Crystal; Symmetry; Case; Theory; Computed band gap [eV]; experiment
AlSb; F-43m; +4.5% biaxial strain in the (001) plane, other dimensions held; DFT (PBEsol); 0.66; unstrained AlSb (F-43m): band gap = 1.6 eV (300 K)
ordered Na₀.₂₅Li₀.₇₅Cl; #221; -; HSE06 hybrid DFT; 7.41; -
antifluorite Na₂S; #225; -; B3LYP; 3.98; -
NiAs-type SnCu; P63/mmc; +2% uniaxial strain along [0001], other dimensions held; PW91; 0.00; -
zinc-blende GaAs; F-43m; -3% biaxial strain in the (001) plane; HSE06 hybrid DFT; 1.55; unstrained GaAs (zincblende, F-43m): band gap = 1.4 eV
ordered Hf₀.₅Ti₀.₅O₂; #141; at the lattice parameters of HfSiO₄; GLLB-SC; 6.62; Hf0.5Ti0.5O2 (orthorhombic, Pbcn): optical gap = 3.42 eV (film, annealed, indirect allowed transition, XPS Hf:Ti 0.38:0.62, optical absorption)
Ta3Au; Fm-3m; -; SCAN; 0.00; Ta3Au (A15, Pm-3n): band gap = 0 eV (a metal, no gap)
A15 Ta3Si; Pm-3n; -; DFT (PBEsol); 0.00; band gap = 0 eV (A15, a metal, no gap)
CaCuP; #194; -; PBE+D3(BJ); 0.00; CaCuP (hexagonal, planar Cu-P sheets, P63/mmc): band gap = 0.9 eV (film, optical transmission and reflection)
ordered Mg₀.₅Hg₀.₅S; #115; biaxially strained by -1% in the (001) plane; DFT-LDA; 1.04; -
rutile SnO2; P42/mnm; +4.5% biaxial strain in the (001) plane; GW (G₀W₀@PBE); 1.81; SnO2 (P42/mnm): band gap = 3.6 eV (n-type)
β-cristobalite SiO₂; #122; biaxially strained by -1.5% in the (001) plane; HSE06@PBE; 7.81; SiO2 (P3221): optical gap = 8.5 eV (the onset of absorption, not the exciton's peak, at 80 K, by optical absorption, on a single crystal)
orthorhombic CaCl₂; #58; -; GW (G₀W₀@PBE); 8.64; band gap = 10.5 eV (single crystal, XPS and quantum yield)
TaTi2C3; P-3m1; -; DFT (PBEsol); 0.00; -
LaCo₂B₂; #139; [001] axis strained by +3%, remaining dimensions unchanged; DFT (PBEsol); 0.00; unstrained LaCo2B2 (I4/mmm): band gap = 0 eV (metallic, no gap)
akimotoite (MgSiO₃); #148; at 12 GPa; HSE06@PBE; 8.71; MgSiO3 (enstatite, Pbca) at ambient pressure: band gap = 8.8 eV (300 K, normal-incidence specular reflectance)
Si; -; at 4 GPa; PBE0@PBE; 1.66; Si (diamond cubic, Fd-3m) at ambient pressure: band gap = 1.12 eV (300 K, absorptance spectroscopy with Tauc analysis)
SrI₂; #225; -; SCAN; 3.46; -
BN; #42; biaxially strained by +0.5% in the (010) plane; HSE06 hybrid DFT; 4.64; unstrained BN (phase not stated): band gap = 5.9 eV (298 K)
wurtzite BP; -; (0001) in-plane biaxial strain of +2%, no out-of-plane cell relaxation; DFT (PBE); 1.14; unstrained BP (F-43m): band gap = 2.0 eV (300 K)
Na3As-type Na₃Sb; -; biaxially strained by +1% in the (0001) plane; DFT (PBEsol); 0.41; Na3Sb (hexagonal, P63/mmc): band gap = 1.1 eV (n-type photocathode)
KLiTe; #129; -; r2SCAN+D3(BJ); 3.21; -
ZnO; -; at 7.5 GPa; HSE06@PBE; 2.69; ZnO (P63mc) at ambient pressure: band gap = 3.2 eV (bulk)
Ir; -; biaxially strained by +3% in the (001) plane; optB86b-vdW; 0.00; unstrained Ir (Fm-3m): band gap = 0 eV (a metal, no gap)
RuTaAl₂; #139; at the lattice parameters of TiTaAl₂; DFT (PBEsol); 0.00; -
NaLiS; #44; -; HSE06@PBE; 4.16; -
Na₂HgO₂; #139; -; PBE0@PBE; 3.87; -
Cu₂O; #224; biaxially strained by -0.5% in the (001) plane; LDA (VWN); 0.58; unstrained Cu2O (Pn-3m): band gap = 2.17 eV (300 K, direct)
TiHfCO; P4/mmm; on the lattice of TiHfCN; r2SCAN meta-GGA; 0.00; -
InGaAlP3; P3m1; +2.4% uniaxial strain along [0001], other dimensions held; GW (G₀W₀@PBE); 1.71; -
cubic Rb₂Se; -; (001) in-plane biaxial strain of -2.25%, no out-of-plane cell relaxation; revTPSS; 2.22; -
TaNi₂; #139; uniaxial strain ε = -1% along [110]; r2SCAN meta-GGA; 0.00; -